Computed values

MnFe (Cmmm) by MACE-MPA-0 (machine-learned potential) -> atomic volume 11 Å^3/atom
tetragonal Mn4Pd3Cu (P4/mmm) by DFT-HSE06 (remark: not the ground state) -> atomic volume 15 Å^3/atom
orthorhombic B4P2AsSb (Amm2), at 2.5 gigapascals by DFT-PBEsol -> min. optical phonon freq. at Γ (imag. as negative) 110.4 cm⁻¹, directionally averaged lattice thermal conductivity κL at 300 K 210.2 W m-1 K-1, average lattice thermal conductivity of the isotopically pure crystal at 300 K 247.8 W m-1 K-1
Mg2NbO3 (C2/m) by vdW-DF-cx+U -> DOS within ~0.4 eV of EF 0.151 states/eV per atom
tetragonal LaGe2TaO8 (I-4) by DFT-PBEsol (remark: without LO-TO splitting) -> ω_max(Γ) 765 cm⁻¹
rhombohedral Sc4Y3N7 (R3m) by DFT-r2SCAN (remark: without LO-TO splitting) -> ω_max(Γ) 626 cm⁻¹
theta-aluminum(III) oxide, (001)-plane biaxial strain: -2% by DFT (LDA) -> atomic volume 9 Å^3/atom [experiment: unstrained Al2O3 (C2/m): volume 9.37 Å³/atom (diffraction)]
hexagonal cobalt cyanamide (P63/mmc), (0001)-plane biaxial strain: -3% by DFT-r2SCAN -> atomic volume 8 Å^3/atom
cubic Ba2InPO6 (Fm-3m) by DFT (LDA) -> ΔHf -2.6 eV/atom
tetragonal RbBe4As3 (P4/mmm) by DFT-r2SCAN -> crystallographic density Dx 3.980 g cm⁻³, mean nearest-neighbour distance 2.435 angstrom, unit cell dimension a 3.786 angstrom, length of lattice vector c 10.08 angstrom, average nearest-neighbor distance at the 20-coordinate Rb site 3.797 angstrom
TiSi2C3 (P3m1) by M06-2X -> calculated lowest direct bandgap 4.177 eV
beta1-Cu3Al (Fm-3m), (111)-plane biaxial strain: -1% by PET-OMat-S (machine-learned potential) -> atomic volume 12 Å^3/atom
orthorhombic V2Cr2Mo (Amm2) by r²SCAN+rVV10 -> DOS within ~0.4 eV of EF 0.717 states/eV per atom, E_mix (ref. V2Cr3 and V2Mo3, both I4/mmm) 37.11 meV/atom
MgO (P42/mnm) by MACE-MPA-0 (machine-learned potential) -> ΔHf -2.7 eV/atom [experiment: MgO (Fm-3m): formation enthalpy -601.6 kJ/mol (298 K, microcrystal)]
cubic MgRhSb (F-43m) by mBEEF -> ΔHf -0.7 eV/atom
rhombohedral MgBeZn2Te4 (R3m) by PET-OMAD-S (machine-learned potential) -> bulk elastic modulus 46 GPa
tetragonal zirconium(IV) oxide by DFT-r2SCAN -> average high-frequency dielectric constant 5.075, polarization-averaged long-wavelength refractive index 2.253, refractive index difference ne − no -0.132 [experiment: electronic permittivity 4.9 (tetragonal, average over directions); ZrO2 (baddeleyite, P21/c): size of the birefringence 0.07 (greatest minus least index); ZrO2 (tetragonal, P42/nmc): refractive index 2.05 (film, visible region, approximate)]
rhombohedral scandium sesquioxide (R-3) by PET-OMAD-S (machine-learned potential) (remark: without LO-TO splitting) -> ω_max(Γ) 639 cm⁻¹ [experiment: Sc2O3 (Ia-3): highest zone-centre phonon 669 cm⁻¹ (powder, Raman)]
orthorhombic manganese monotelluride (Cmc21) by DFT-HSE06 -> calculated band gap Eg 2.9 eV [experiment: MnTe (P63/mmc): band gap 1.3 eV (roughly, an indirect gap, at liquid-helium temperature, on a bulk sample)]
rhombohedral Sr3VAsO8 (R3m) by HISS -> atomic volume 14 Å^3/atom
tetragonal Na2Mg2PSb (P4mm) by PET-MAD-S 1.6 (machine-learned potential) -> elastic stiffness constant C44 5.14 GPa, Voigt-Reuss-Hill Poisson ratio ν_VRH 0.268, longitudinal wave velocity of the polycrystalline aggregate 3.892 km s⁻¹, polycrystalline shear wave velocity 2.191 km s⁻¹, θD from the mean sound velocity 250.9 K
tetragonal LaPdIrGe2 (I-4m2), at the lattice parameters of LaCoIrGe2 by DFT-r2SCAN -> DOS within ~0.2 eV of EF 0.683 states/eV per atom, Drude ħω_p (rms average over x, y and z) 3.499 eV, ab-plane unscreened plasma frequency 3.338 eV, free-carrier plasma energy in the c direction 3.800 eV, product of resistivity and electron mean free path, averaged over directions 15.61 10⁻¹⁶ Ω m², ρλ figure of merit for basal-plane transport 14.83 10⁻¹⁶ Ω m²
tetragonal Ca2Sn2SbP (P4mm) by HSE03 -> DOS within ~0.2 eV of EF 0.224 states/eV per atom
rhombohedral tungsten diboride (R-3m) by MACE-MPA-0 (machine-learned potential) (remark: without LO-TO splitting) -> ω_max(Γ) 869 cm⁻¹